Computed values

crystal & symmetry & functional & formation energy per atom [eV per atom] & experiment \\
\hline
cubanite (CuFe2S3) & Pnma & r²SCANh & -0.64 & - \\
monticellite (CaMgSiO4) & Pnma & r²SCAN+rVV10 & -3.26 & formation enthalpy = -2262.7 kJ/mol (monticellite, 298.15 K) \\
Sc5Si3 & P63/mcm, #193 & DFT-PBE & -0.77 & formation enthalpy = -719.1 kJ/mol (solute-solvent drop calorimetry at 1473 K) \\
CeNiC2 & Amm2 & BEEF-vdW & -0.23 & - \\